Q: What does rev-vdW-DF2 give for wittichenite BiCu₃S₃?
A: The ΔH_f is -0.3 eV/atom.
In the lab, it shows a formation enthalpy of -210 kJ/mol (at 298 K, by electromotive force measurements).

Task: estimate the HSE06+D3 result for rhombohedral NaYbS₂ in R3̄m.
Answer: ΔH_f -2.0 eV/atom

Q: What does r2SCAN+rVV10, corrected for spin-orbit coupling give for cubic Pd₂ZrSn in Fm3̄m?
A: The ΔH_f is -0.8 eV/atom.

Q: What does HSE06+D3 give for orthorhombic Os₂Si₃ in Pbcn?
A: The ΔH_f is -0.7 eV/atom.
Experimentally, it has a formation enthalpy of -49.5 kcal/mol (298 K).

Task: estimate the r2SCAN+D4 result for rhombohedral LaIr₃ in R3̄m.
Answer: ΔH_f -0.6 eV/atom

Q: What does BEEF-vdW, with its ensemble's spread give for C15 HfV₂ in Fd3̄m?
A: The ΔH_f is 0.0 eV/atom.

Q: What does GGA-PBE give for orthorhombic Cs₂AgF₄ in Cmce?
A: The ΔH_f is -2.1 eV/atom.

Q: What does RPBE give for wolframite-type MgMoO₄?
A: The ΔH_f is -2.1 eV/atom.
Experiment gives MgMoO4 (C2/m) a formation enthalpy of -329.9 kcal/mol (298 K).

Task: estimate the r2SCAN+rVV10 result for cubic LiI.
Answer: ΔH_f -1.4 eV/atom
Experiment gives it a formation enthalpy of -270.3 kJ/mol (cubic, 298 K).

Task: estimate the vdW-DF3-opt2 result for CsCl-type YCu.
Answer: ΔH_f -0.3 eV/atom
In experiments on YCu (Pm-3m), the formation enthalpy is -39 kJ/mol.

Task: estimate the revPBE+D3 result for Tl2Cd2(SO4)3 in P213 (remark: D3 may have made this false).
Answer: ΔH_f -1.3 eV/atom

Q: What does GGA-PBEsol give for orthorhombic ErSi in Cmcm?
A: The ΔH_f is -0.9 eV/atom.

Q: What does LDA give for orthorhombic Cs₂HgSn₃Se₈ in P2₁2₁2₁?
A: The ΔH_f is -0.6 eV/atom.

Task: estimate the GGA-PBEsol result for zircon-type YPO₄.
Answer: ΔH_f -3.1 eV/atom

Q: What does HSE06 give for H-form P₄O₁₀?
A: The ΔH_f is -2.0 eV/atom.
In experiments on it, the formation enthalpy is -1505 kJ/mol for P2O5 (from a thermodynamic assessment).

Task: estimate the revTPSS result for monoclinic ZnB₁₂O₁₄(OH)₁₀ in P2₁/c.
Answer: ΔH_f -1.9 eV/atom